{"formula": "Mg1 Ni2 O12 V1 W2", "sg": "P2/c, No. 13", "xc": "r²SCAN", "mean atomic volume [Å3/atom]": 10.3}
{"formula": "Cs2InGaSe4", "sg": "C2", "xc": "r²SCAN", "mean atomic volume [Å3/atom]": 36.8}
{"formula": "S17 Se6 Zn24", "sg": "I-4m2, No. 119", "xc": "r²SCAN", "mean atomic volume [Å3/atom]": 20.7}
{"formula": "Al1 Ga1 Mo1", "sg": "Cmcm, No. 63", "xc": "r²SCAN", "mean atomic volume [Å3/atom]": 15.1}
{"formula": "B4 Fe3 W1", "sg": "Pm, No. 6", "xc": "r²SCAN", "mean atomic volume [Å3/atom]": 8.9}
{"formula": "Cr1 O6 Y2", "sg": "P4_2/nnm, No. 134", "xc": "r²SCAN", "mean atomic volume [Å3/atom]": 13.5}
{"formula": "LiGa2ZrTa3O13", "sg": "P21", "xc": "HSE06", "mean atomic volume [Å3/atom]": 11.0}
{"formula": "Si1 Ta3", "sg": "Cmcm, No. 63", "xc": "r²SCAN", "mean atomic volume [Å3/atom]": 16.9}
{"formula": "Bi2 Mg1 O6", "sg": "P4_2/mnm, No. 136", "xc": "r²SCAN", "mean atomic volume [Å3/atom]": 12.7}
{"formula": "Ag2Al2O5", "sg": "C2/m", "xc": "r²SCAN", "mean atomic volume [Å3/atom]": 11.5}
{"formula": "NiAuAl", "sg": "P4/nmm", "xc": "r²SCAN+rVV10", "mean atomic volume [Å3/atom]": 13.7}
{"formula": "Ir1 Ni6 Pd1", "sg": "Fm-3m, No. 225", "xc": "r²SCAN", "mean atomic volume [Å3/atom]": 11.7}
{"formula": "Hf6 N1", "sg": "R-3, No. 148", "xc": "r²SCAN", "mean atomic volume [Å3/atom]": 19.6}
{"formula": "CsTa2WTeSe3S2", "sg": "Pmm2", "xc": "r²SCAN", "mean atomic volume [Å3/atom]": 28.4}
{"formula": "Bi2 Cs1 Se2 Y3", "sg": "R-3m, No. 166", "xc": "r²SCAN+rVV10", "mean atomic volume [Å3/atom]": 31.9}
{"formula": "N4 Zr3", "sg": "P2_1/m, No. 11", "xc": "r²SCAN", "mean atomic volume [Å3/atom]": 12.7, "experiment": "N4 Zr3 (I-43d): volume = 10.94 Å³/atom (diffraction)"}
{"formula": "B35 Cu1 Hf18", "sg": "P-6m2, No. 187", "case": "non-spin-polarized", "xc": "r²SCAN", "mean atomic volume [Å3/atom]": 10.1}
{"formula": "Ga15 Ge1 Ir16 Os16 Ti16", "sg": "Fmm2, No. 42", "xc": "r²SCAN", "mean atomic volume [Å3/atom]": 14.2}
{"formula": "As2 Ca1 O6", "sg": "P-31m, No. 162", "xc": "HSEsol", "mean atomic volume [Å3/atom]": 11.2}
{"formula": "Al2 As4 Sn1 Zn1", "sg": "I-4, No. 82", "xc": "r²SCAN+rVV10", "mean atomic volume [Å3/atom]": 23.8}
{"formula": "Na2Sn3GeAs4", "sg": "Cm", "xc": "r²SCAN+rVV10", "mean atomic volume [Å3/atom]": 24.6}
{"formula": "Ag1 F6 V1", "sg": "C2/m, No. 12", "xc": "r²SCAN", "mean atomic volume [Å3/atom]": 14.4}
{"formula": "Cu5Al", "sg": "P-62m", "xc": "r²SCAN", "mean atomic volume [Å3/atom]": 11.8}
{"formula": "Al1 La3 Sb5", "sg": "P6_3/mcm, No. 193", "xc": "r²SCAN+rVV10", "mean atomic volume [Å3/atom]": 28.0}
{"formula": "Se3 Te1", "sg": "P3_121, No. 152", "xc": "r²SCAN+rVV10", "mean atomic volume [Å3/atom]": 28.4}
{"formula": "Ag3 Au1 In2 O24 S6", "sg": "P-1, No. 2", "xc": "r²SCANh", "mean atomic volume [Å3/atom]": 13.6}
{"formula": "Mg1 O5 Si2", "sg": "Pbcn, No. 60", "xc": "r²SCAN", "mean atomic volume [Å3/atom]": 11.0}
{"formula": "B1 Cs1 Te2 Zr2", "sg": "P-3m1, No. 164", "xc": "r²SCAN+rVV10", "mean atomic volume [Å3/atom]": 25.5}
{"formula": "Ti2TaGa2C2", "sg": "R-3m", "xc": "r²SCAN", "mean atomic volume [Å3/atom]": 13.6}
{"formula": "Al1 Ba2 K1 O4", "sg": "Pnma, No. 62", "xc": "r²SCAN", "mean atomic volume [Å3/atom]": 17.3}
{"formula": "C3 Ga1 Mo2 Ti2", "sg": "P6_3/mmc, No. 194", "xc": "r²SCAN", "mean atomic volume [Å3/atom]": 11.6}
{"formula": "Al1 Bi1 O6 Pb1 Ti1", "sg": "P4/m, No. 83", "xc": "GGA-PBEsol", "mean atomic volume [Å3/atom]": 13.9}